Simulation summary

## Heusler Co2GeMn, at 8 GPa
PBEsol results
cell length a: 5.591 Å
theoretical density: 9.326 g/cc
average nearest-neighbor distance: 2.421 Å
⟨d⟩ from the Mn site to its 8 NNs: 2.421 Å
observed: Co2GeMn (Heusler, Fm-3m) at ambient pressure: a = 5.743 Å

## hexagonal gallium(III) nitride, constrained to the AlN lattice
LDA results
static k value: 8.9
observed: unstrained GaN (2H, P63mc): static permittivity = 8.9

## tetragonal LiGaO2 (lithium gallium oxide) (space group No. 99)
PBE+D3(BJ) results
remark: doubtful
D(E) averaged from about 0.2 eV below to about 0.2 eV above E_F: 0.020 states/eV per atom

## SnWS2Se2, sheet
r2SCAN results
workfunction: 5.43 eV

## orthorhombic CoGeMgO4 (space group No. 62)
PBE+U results
E_form: -2.19 eV per atom

## SnSi4C5 (space group I-4m2), +1.8% shear strain between [100] and [001]
PBE results
remark: without LO-TO splitting
highest Γ-point phonon frequency: 863 cm⁻¹

## rhombohedral HgPbTe2 (space group No. 160)
HSE06@PBE results
computed smallest direct gap: 1.023 eV

## cubic Co3Ni5Sn4Ti4 (space group No. 215)
PBE results
mean atomic volume: 14.2 Å^3/atom

## HfTiGe2O8 (space group Pm), +2.4% uniaxial strain along [010], other dimensions held
MACE-MPA-0 (machine-learned potential) results
remark: doubtful
strain energy per atom: 5.406 meV per atom
stress along the uniaxial loading direction (positive for tension): 4.021 GPa

## cubic Ga4N3P (space group No. 215)
SevenNet-l3i5+D3(BJ) (machine-learned potential) results
lowest q = 0 optical phonon frequency ν_opt (minus sign if imaginary): 139.1 cm⁻¹

## orthorhombic AgPd2 (space group No. 63), at 8 GPa
PBEsol results
mean atomic volume: 14.5 Å^3/atom

## NaCaAsO4 (space group Pnma), +3% biaxial strain in the (001) plane
B3LYP results
computed smallest direct gap: 5.617 eV

## monoclinic ordered Ge0.5Sn1.5C3 (space group No. 8)
PET-MAD-S 1.6 (machine-learned potential) results
E_form: 0.88 eV per atom

## cubic Laves phase Cu2Mg, at 15 GPa
PBEsol results
lowest q = 0 optical phonon frequency ν_opt (minus sign if imaginary): 110.0 cm⁻¹

## tetragonal CdCrF4 (space group No. 140), shear strain of +4.5% between the [110] and [001] directions
LDA+U results
computed band-gap energy: 1.11 eV

## orthorhombic O5TaV (space group No. 31), +1.6% biaxial strain parallel to (010)
PBE0+D3(BJ) results
computed band-gap energy: 3.84 eV

## WC-type NbN (space group P-6m2)
PET-OMat-S (machine-learned potential) results
mean atomic volume: 11.1 Å^3/atom
observed: volume = 10.44 Å³/atom (diffraction)

## trigonal ordered SnS0.5Se1.5 (space group No. 156), constrained to the W2SSe3 lattice
HSE06 results
computed band-gap energy: 0.00 eV

## fluorite-type purple gold
PBEsol results
lowest q = 0 optical phonon frequency ν_opt (minus sign if imaginary): 228.6 cm⁻¹

## rhombohedral AsLi2O6Ta (space group No. 148)
PET-OMat-S (machine-learned potential) results
mean atomic volume: 9.9 Å^3/atom

## Ag2VNbO6 (space group R3)
r2SCAN results
computed smallest direct gap: 1.981 eV

## monoclinic Ni4Pt (space group No. 12), ferromagnetic (010) planes stacked antiferromagnetically
PBEsol results
maximum local spin moment: 0.000 Bohr magnetons
energy with respect to the ferromagnetically initialized state: 45.04 meV per Ni atom

## rhombohedral FeNi3 (space group No. 166)
SevenNet-0 (machine-learned potential) results
mean atomic volume: 10.9 Å^3/atom
observed: FeNi3 (Pm-3m): volume = 11.14 Å³/atom (diffraction)

## GaSe (gallium(II) selenide), two-dimensional (2D) nanosheet, uniaxially strained by +1.5% along a shortest lattice vector, transverse dimensions unchanged
PBEsol results
electron effective mass m*: 0.15 m₀